Simulation summary

Crystal & Space group & Case & Method & Remark & Result & observed \\
\hline
barium iron tantalate (Ba$_2$FeTaO$_6$) & P4/mmm, no. 123 & P4/mmm ordering, 67% unlike pairs & HSE & not the ground state & highest spin moment of any atom 4.242 Bohr magnetons & - \\
C$_{16}$H$_{28}$CuN$_2$O$_2$ & C2/c, no. 15 & -2.25% equibiaxial strain in (100) & mBEEF & - & highest spin moment of any atom 0.629 Bohr magnetons & - \\
manganese molybdate (MnMoO$_4$) & C2/c, no. 15 & - & DFT-LDA & not the ground state & highest spin moment of any atom 4.372 Bohr magnetons & - \\
Ni$_2$SbAsO$_8$ & Imm2, no. 44 & - & HSE & - & highest spin moment of any atom 1.086 Bohr magnetons & - \\
scheelite-type samarium arsenate & - & +1.6% equibiaxial strain in (001) & r²SCAN-L & - & highest spin moment of any atom 4.909 Bohr magnetons & - \\
O'3-NaNiO2 & C2/m & +1.5% biaxial strain in the (001) plane & r²SCAN & - & highest spin moment of any atom 0.860 Bohr magnetons; strain energy 3.928 meV atom⁻¹; average in-plane normal stress (+ tensile, − compressive) 4.381 GPa & unstrained NaNiO2 (monoclinic Jahn-Teller distorted layered structure, C2/m): ordered moment = 1 μB (powder, for Ni, neutron diffraction) \\
Sr$_2$La$_2$NiW$_2$O$_{12}$ & R$\bar{3}$m, no. 166 & under an applied pressure of 10 GPa & GGA-PBEsol & - & highest spin moment of any atom 1.498 Bohr magnetons & Sr2La2NiW2O12 (R-3) at ambient pressure: ordered moment = 1.84 μB (for Ni, 1.7 K, neutron powder diffraction) \\
CaNiO$_2$ & P4/mmm, no. 123 & - & HSE & - & highest spin moment of any atom 0.001 Bohr magnetons & - \\
NpCu$_4$Al$_8$ & I4/mmm, no. 139 & +3% equibiaxial strain in (001) & r²SCAN & doubtful: the result may have an error that comes from the set-up or the analysis & highest spin moment of any atom 3.826 Bohr magnetons & - \\
TiZrVS$_6$ & P3m1, no. 156 & cell parameters taken from HfZrVS$_6$ & DFT-LDA & - & highest spin moment of any atom 1.052 Bohr magnetons & - \\
CrNi & Pm-3m & - & HSE & - & highest spin moment of any atom 3.472 Bohr magnetons & - \\
C$_4$H$_{14}$F$_2$CoN$_2$O$_6$ & P2$_1$/c, no. 14 & - & HISS & - & highest spin moment of any atom 2.754 Bohr magnetons & - \\
CaCr$_2$S$_4$ & P2/m, no. 10 & parallel spin configuration & SOGGA11-X & - & highest spin moment of any atom 3.083 Bohr magnetons & - \\
cobalt chloride (CoCl$_2$) & Fm$\bar{3}$m, no. 225 & - & MS2 & not the ground state & highest spin moment of any atom 2.544 Bohr magnetons & CoCl2 (rhombohedral, R-3m): ordered moment = 3.1 μB (for Co, neutron diffraction) \\
MnHgF2 & C2/m & +3% biaxial strain in the (001) plane & HSE & - & highest spin moment of any atom 4.651 Bohr magnetons & - \\
CrBO$_4$ & I$\bar{4}$, no. 82 & - & HSE & - & highest spin moment of any atom 1.052 Bohr magnetons; median optical transition energy E$_{med}$ 6.994 eV & - \\
Mg2RuFeO6 & R3 & R3 order with 23% unlike pairs & HSE & doubtful: the run may have ended in a false, metastable or unconverged electronic or spin state & highest spin moment of any atom 4.162 Bohr magnetons & - \\
MnRh$_3$Ga$_2$ & P$\bar{3}$m1, no. 164 & AFM ↑↓↑↓ & WC & - & highest spin moment of any atom 3.582 Bohr magnetons & - \\
Li$_2$CoCrO$_4$ & C2/m, no. 12 & - & HSE & - & highest spin moment of any atom 2.818 Bohr magnetons & - \\
BaAg$_2$IrF$_8$ & P2/m, no. 10 & +4.5% equibiaxial strain in (100) & HSE & - & highest spin moment of any atom 0.807 Bohr magnetons & - \\
LiNbO3-type TiMnO$_3$ & - & - & r²SCAN & not the ground state & highest spin moment of any atom 4.477 Bohr magnetons & ordered moment = 3.9 μB (for Mn, at 2 K, by neutron diffraction) \\
V$_2$Bi$_5$O$_{12}$ & C2/m, no. 12 & ferromagnetic (110) sheets with alternating magnetization & HSE & - & highest spin moment of any atom 0.982 Bohr magnetons & - \\
SrCuF$_4$ & I4$_1$/a, no. 88 & - & r²SCAN & - & highest spin moment of any atom 0.758 Bohr magnetons & - \\
Pu2O2Te & P-3m1 & - & GGA-PBEsol & - & highest spin moment of any atom 4.231 Bohr magnetons & - \\
La2FeTiSe6 & Fm-3m & - & GGA-PBEsol & doubtful & highest spin moment of any atom 1.936 Bohr magnetons & - \\
ruthenium(III) iodide (RuI$_3$) & P$\bar{3}$1m, no. 162 & - & HSE & - & highest spin moment of any atom 0.880 Bohr magnetons & - \\
SrFeSb2O6 & R3 & on the lattice of CaFeSb2O6 & AK13 & - & highest spin moment of any atom 3.695 Bohr magnetons & - \\
alpha-manganese sulfate & - & -1.2% equibiaxial strain in (001) & HSEsol & - & highest spin moment of any atom 4.626 Bohr magnetons & unstrained MnSO4 (Cmcm): ordered moment = 4.8 μB (for Mn, 4.2 K, neutron powder diffraction) \\
β-oxygen & - & - & OFR2 & - & highest spin moment of any atom 0.810 Bohr magnetons & - \\
NpNi$_2$Ge$_2$ & P4/mmm, no. 123 & - & HSE12 & - & highest spin moment of any atom 3.166 Bohr magnetons & - \\
PbNiC$_2$O$_6$ & R$\bar{3}$m, no. 166 & under an applied pressure of 2.5 GPa & M05-2X & - & highest spin moment of any atom 1.815 Bohr magnetons & - \\
SrMnSO$_6$ & P312, no. 149 & - & PBEsol+SOC & - & highest spin moment of any atom 2.641 Bohr magnetons; maximum absolute m$_{orb}$ over all atomic sites 0.019 Bohr magnetons & - \\